Simulation summary

HSE06 predicts that GaAl3NAs3 [P3m1] has a calculated band gap of 0.15 eV.
GGA-PBEsol predicts that LaPt2Zn2 [P4/mmm] has a bulk modulus of 124 GPa.
GW (G0W0 from HSE06) gives Al4NAs2P [I-4] a calculated smallest direct gap of 1.979 eV.
HSE06 predicts that ReB2 [R-3m] (+1.6% biaxial strain in the (10-10) plane) (remark: without LO-TO splitting) has a highest zone-center phonon of 861 cm-1.
HSE06 gives silver monohydride [P6_3/mmc] a volume of 10.6 Å³/atom.
GGA-PBEsol gives beryllium monoxide [P6_3/m] (at a pressure of 4.5 GPa) a lowest optical phonon at the zone centre (negative if imaginary) of 234.0 cm⁻¹, a mean lattice thermal conductivity at 300 K of 99.20 W/(m K), a lattice thermal conductivity across the c axis at 300 K of 65.08 W/(m K), a lattice thermal conductivity along the c axis at 300 K of 167.4 W/(m K) and a mean lattice thermal conductivity at 300 K with a single isotope of each element of 99.55 W/(m K). In experiments on BeO (P63mc) at ambient pressure, the thermal conductivity is 210 W/(m K) (300 K) and the thermal conductivity is 250 W/(m K) (substrate). In experiments on BeO (bromellite, P63mc) at ambient pressure, the thermal conductivity is 370 W/(m K) (in the basal plane).
SCAN gives SrLaCu2As2 [P-3m1] (in the SrLaPt2As2 lattice) a density of states within about 0.2 eV of the Fermi level of 0.331 states/eV per atom.
GGA-PBEsol gives Ba2RhPd [R3m] (+1.5% [1-100] uniaxial strain) a density of states within about 0.2 eV of the Fermi level of 0.701 states/eV per atom, a mean Fermi velocity of 2.568 10⁵ m/s, an energy relative to the unstrained cell of 1.191 meV/atom and a uniaxial stress, positive in tension of 0.688 GPa.
r²SCAN gives SnO2 [P3221] a volume of 16.7 Å³/atom. Measurements on SnO2 (P42/mnm) find a volume of 11.91 Å³/atom (diffraction).
rVV10 gives VS2 [R3m] (-2.4% uniaxial strain along [1-100]) a density of states within about 0.2 eV of the Fermi level of 0.461 states/eV per atom, a mean Fermi velocity of 1.671 10⁵ m/s, a spin polarisation near the Fermi level of -55.04 %, a largest spin moment on one atom of 0.768 μB, an energy relative to the unstrained cell of 4.700 meV/atom and a uniaxial stress, positive in tension of -3.629 GPa.
GGA-PBEsol predicts that In2TeSe [P4mm] has an elastic Debye temperature of 167.4 K.
HSE06 predicts that LaCaAuAg [F-43m] has a lowest optical phonon at the zone centre (negative if imaginary) of 46.82 cm⁻¹.
PET-OMAD-S (machine-learned potential) predicts that BaSb2B2O7 [R32] (remark: without LO-TO splitting) has a highest zone-center phonon of 996 cm-1.
PET-OMAD-S (machine-learned potential) gives tantalum(IV) selenide [P6_3/mmc] a volume of 24.4 Å³/atom. Measurements on it find a volume of 21.58 Å³/atom (diffraction).
PET-OMat-S (machine-learned potential) predicts that Zr5Co [P4/mmm] has an elastic constant C44 of 31.77 GPa, a Poisson's ratio (Hill average) of 0.358, a longitudinal speed of sound in a polycrystal of 4.426 km/s, a transverse speed of sound in a polycrystal of 2.083 km/s and an elastic Debye temperature of 253.8 K.
G0W0+BSE predicts that indium orthoniobate [Cmmm] has a binding energy of the lowest direct exciton of 0.526 eV and a refractive index at 589 nm with excitons of 2.326.
r²SCAN predicts that Mg2Hg5Se2Te5 [R3m] has a formation energy of -0.49 eV/atom.
GGA-PBEsol gives BaMnO2 [Cmcm] (in the BaCuO2 lattice) a lowest optical phonon at the zone centre (negative if imaginary) of 64.56 cm⁻¹.
r²SCAN gives Ti2Se3 [R-3c] a calculated band gap of 0.00 eV.
vdW-DF2 gives H2Pb2SOI2 [Cm] a volume of 28.4 Å³/atom.
HSE06 gives AlNb2MoW2 [C2/m] a longitudinal speed of sound in a polycrystal of 5.140 km/s, a transverse speed of sound in a polycrystal of 2.229 km/s and an elastic Debye temperature of 296.3 K.
GGA-PBEsol gives CeSn3O8 [Pm-3m] a formation energy of -1.91 eV/atom.
r²SCAN predicts that Rb2AgInCl6 double perovskite [Fm-3m] (remark: without LO-TO splitting) has a highest zone-center phonon of 296 cm-1.
DD-r²SCANH predicts that GaSc2AlN4 [Cm] has a calculated band gap of 2.34 eV.